InBP2 (P3m1), +1% strain applied along the [0001] axis by MACE-MPA-0 (machine-learned potential) -> mean atomic volume 18.3 Å³ per atom
LaTiFe4Si4 (C2/m) by BLYP (remark: doubtful) -> maximum site-projected spin moment 0.015 μ_B
1T-HfSe2 (P-3m1), -1.5% biaxial strain in the (0001) plane, other dimensions held by HSE06@PBE -> calculated bandgap energy 0.80 eV [experiment: unstrained HfSe2 (P-3m1): band gap 1.24 eV (300 K, transmittance and thermoreflectance)]
Nb6CN2 (P-31m), P-31m-type order, 33% pairs of dissimilar atoms by PBEsol -> formation energy per atom -0.94 eV per atom
CdHgS2 (R3m) by rev-vdW-DF2 -> calculated bandgap energy 0.00 eV
In4P3As (R3m), +2% biaxial strain in the (0001) plane by PBEsol -> strain along the (0001) plane normal -1.177 %
Rb2VMo3O12 (C2) by PBE+U -> maximum site-projected spin moment 0.980 μ_B
MoW3Se6Te2, sheet, +2% uniaxial strain in its plane, at right angles to a shortest lattice vector, other dimensions held by r2SCAN -> calculated bandgap energy 1.46 eV
LiSrLaHf3O9 (P3m1) by PBEsol -> electron effective mass 1.38 mₑ
CrO (P42/mmc), +1.6% biaxial strain parallel to (001), zero out-of-plane strain by PBEsol -> maximum site-projected spin moment 3.076 μ_B, strain energy per atom 3.688 meV per atom, mean in-plane normal stress in the tension-positive convention 3.742 GPa
PbHgF3 (R3c), with the lattice vectors of CaHgF3 by PBEsol -> mean nearest-neighbour (NN) spacing 2.382 angstrom, avg. NN distance at the Pb site (6 neighbors) 2.405 angstrom
HfMoN2 (P-6m2), +1% isotropic strain within the (0001) plane by PET-MAD-S 1.6 (machine-learned potential) -> lowest Γ-point phonon frequency excluding acoustic modes (imaginary reported as negative) 121.0 cm-1